{"formula": "rhombohedral ScCdInO₄ (112̄0)", "sg": "R3m, No. 160", "case": "8.7 Å film", "xc": "LDA", "ionisation energy [eV]": 5.8}
{"formula": "monoclinic W₂MoS₃Se₃", "sg": "Cm, No. 8", "case": "atomically thin sheet, 1 layer", "xc": "HSE06@PBE", "remark": "doubtful", "ionisation energy [eV]": 5.5}
{"formula": "chalcopyrite CdGeAs₂ (110)", "sg": "I4̄2d, No. 122", "case": "8.4 Å film", "xc": "HSE06+D3(BJ)", "ionisation energy [eV]": 5.4}
{"formula": "orthorhombic ordered Sc₀.₈Al₀.₂N (010)", "sg": "Immm, No. 71", "case": "8.9 Å film", "xc": "RPBE", "ionisation energy [eV]": 3.3}
{"formula": "rhombohedral BaHfO₂ (112̄0)", "sg": "R3m, No. 160", "case": "5.5 Å film", "xc": "PBE", "ionisation energy [eV]": 2.2}
{"formula": "monoclinic ordered Sb₂Se₁.₅Te₁.₅ (010)", "sg": "C2/m, No. 12", "case": "8.3 Å film", "xc": "PBEsol", "ionisation energy [eV]": 4.8}
{"formula": "rhombohedral Sb₂Se₂Te", "sg": "R3m, No. 160", "case": "atomically thin sheet, 2 layers", "xc": "HSE06@PBE", "remark": "doubtful", "ionisation energy [eV]": 4.6}
{"formula": "diamond-cubic Ge (111)", "case": "6.7 Å film, hydrogen-capped", "xc": "r2SCAN", "ionisation energy [eV]": 4.8}
{"formula": "Sb2S3", "case": "sheet", "xc": "LDA", "ionisation energy [eV]": 5.5}
{"formula": "α-GeSe", "case": "atomically thin sheet, 3 layers", "observed": "GeSe (orthorhombic layered, Pnma): ionisation energy 5.48 eV (XPS)", "xc": "HSE06@PBE", "ionisation energy [eV]": 4.8}
{"formula": "6H-ZnS (101̄0)", "case": "4.4 Å film", "observed": "ZnS (phase not stated): ionisation energy 7.5 eV", "xc": "LDA", "ionisation energy [eV]": 4.9}
{"formula": "orthorhombic ordered Zr₀.₅Ti₀.₅O₂ (100)", "sg": "Pmn2₁, No. 31", "case": "7.8 Å film", "xc": "HSE06", "ionisation energy [eV]": 8.4}
{"formula": "Na3As-type Na₃Sb (0001)", "case": "18.9 Å film", "observed": "Na3Sb (P63/mmc): ionisation energy 3.1 eV (film, photoelectric threshold energy, photoemission threshold)", "xc": "HSE06", "ionisation energy [eV]": 3.2}
{"formula": "beta-Ge₃N₄ (0001)", "sg": "P6₃/m, No. 176", "case": "4.7 Å film", "xc": "PBE", "ionisation energy [eV]": 6.1}
{"formula": "trigonal CdHg₂S₃ (112̄0)", "sg": "P3m1, No. 156", "case": "4.2 Å film", "xc": "LDA", "ionisation energy [eV]": 5.8}
{"formula": "InSb", "case": "slab model of the (110) surface, about 11 Å thick, with Bi for the outermost Sb", "xc": "PBE0@PBE", "ionisation energy [eV]": 4.8}